First-principles data

Task: estimate the PET-MAD-S 1.6 (machine-learned potential) result for SrHfRu4Si4 (C2/m).
Answer: mean atomic volume 16 Å^3/atom

Task: estimate the DFT-PBEsol result for PdSn4 (Ccce, no. 68).
Answer: mean atomic volume 24 Å^3/atom
In experiments on PdSn4 (Ccce), the volume is 23.55 Å³/atom (diffraction).

Task: estimate the r2SCAN+D3(BJ) result for AlSe (C2/m, no. 12).
Answer: mean atomic volume 26 Å^3/atom

Q: What does PET-OMat-S (machine-learned potential) give for Ir2NiSi6 (Immm)?
A: The mean atomic volume is 15 Å^3/atom.